DFT results

[vdW-DF2] BiMn2O5 (Pbam) (remark: in its own antiferromagnetic order): net magnetic moment = 0.00 μB per atom
[r²SCAN0] α-MnAs: net magnetic moment = 2.00 μB per atom [observed: saturation moment per atom = 1.7 μB (NiAs type, extrapolated to 0 K, magnetization)]
[BEEF-vdW] K₃Mo₁₀O₃₀ (potassium molybdenum oxide) (C2/m): net magnetic moment = 0.00 μB per atom
[vdW-DF3-opt2] CaFe₄Sb₁₂ (calcium iron antimonide) (Im-3): net magnetic moment = 0.11 μB per atom
[HSEsol] Pb4FeSb6S14 (P21/c) (remark: in its own antiferromagnetic order): net magnetic moment = 0.00 μB per atom
[MS2] Fe₂Ge₃ (iron germanide) (P-4c2): net magnetic moment = 0.00 μB per atom
[rVV10] CrSi (P213): net magnetic moment = 0.00 μB per atom
[optB88-vdW] K₃Cr₂P₃S₁₂ (P2₁/c) (remark: it relaxed far from the starting structure; in its own antiferromagnetic order): net magnetic moment = 0.00 μB per atom
[GGA-PBEsol] Heusler Rh2MnSn (Fm-3m) (remark: in its own antiferromagnetic order): net magnetic moment = 0.00 μB per atom [observed: saturation moment per atom = 0.775 μB (L21, spontaneous magnetisation at 4.2 or 5 K)]
[AM05] CdI2-type CoI₂ (remark: it relaxed far from the starting structure): net magnetic moment = 0.33 μB per atom
[LAK] CeNiC₂ (cerium nickel carbide) (Amm2) (remark: in its own antiferromagnetic order): net magnetic moment = 0.00 μB per atom
[BLYP] A15 Nb₃Pb (Pm-3n): net magnetic moment = 0.00 μB per atom
[revTPSS] β-Ti3Au (Pm-3n): net magnetic moment = 0.00 μB per atom
[PBE+D3] post-perovskite CaIrO₃ (remark: in its own antiferromagnetic order): net magnetic moment = 0.00 μB per atom [observed: saturation moment per atom = 0.008 μB (polycrystal, 5 K, SQUID magnetometry)]
[LAK] isoferroplatinum (FePt₃): net magnetic moment = 1.27 μB per atom [observed: Fe0.25Pt0.75 (alloy, Fm-3m): saturation moment per atom = 0.94 μB (4.2 K, magnetization)]
[vdW-DF-cx] PdCrO₂ delafossite (remark: in its own antiferromagnetic order): net magnetic moment = 0.00 μB per atom